Task: estimate the HSE result for scheelite-type BaWO4 in I41/a (+3.6% shear strain between [110] and [001]).
Answer: calculated band gap 6.41 eV

Q: What does r²SCAN give for cubic LiZrPtIn in F-43m, No. 216?
A: The calculated band gap is 1.27 eV.

Q: What does BEEF-vdW give for monoclinic Hf3Zr5Al4 in Cm, No. 8?
A: The calculated band gap is 0.00 eV.

Task: estimate the DFT-LDA result for alpha-germanium selenide (-1% uniaxial strain along [010]).
Answer: calculated band gap 0.71 eV
When unstrained GeSe (Pnma) is measured, the band gap is 1.13 eV (single crystal, room-temperature absorption).

Q: What does HISS give for orthorhombic MoCu3 in Pmmn, No. 59?
A: The calculated band gap is 0.00 eV.

Q: What does HSE give for Mg2BN2Br in C2/c (at 4 GPa)?
A: The calculated band gap is 4.79 eV.

Task: estimate the rMGGAC result for trigonal Ga3P2As in P3m1, No. 156 (on the lattice of Al3P2As).
Answer: calculated band gap 2.06 eV

Q: What does TPSSh give for orthorhombic Ga4AlSb4As in Imm2, No. 44?
A: The calculated band gap is 0.79 eV.

Q: What does GW (G0W0@r2SCAN) give for trigonal MgCd3Se4 in P3m1, No. 156?
A: The calculated band gap is 2.05 eV.

Q: What does HSE give for orthorhombic Ir3Zn in Cmmm, No. 65?
A: The calculated band gap is 0.00 eV.

Q: What does HSE give for rhombohedral calcium hafnate in R-3c, No. 167?
A: The calculated band gap is 5.94 eV.

Q: What does HSEsol give for tetragonal barium peroxide (-4.5% biaxial strain in the (110) plane, other dimensions held)?
A: The calculated band gap is 3.56 eV.

Q: What does r²SCAN give for tetragonal TaMo8 in I4/mmm, No. 139 (at 4.5 GPa)?
A: The calculated band gap is 0.00 eV.

Q: What does HSEsol give for orthorhombic Hf2CoN in Cmcm, No. 63?
A: The calculated band gap is 0.00 eV.

Q: What does HSE give for monoclinic HfZrPtTe4S2 in Cm, No. 8?
A: The calculated band gap is 0.00 eV.

Task: estimate the GGA-PBEsol result for tetragonal WNi2Ag in P4/mmm, No. 123.
Answer: calculated band gap 0.00 eV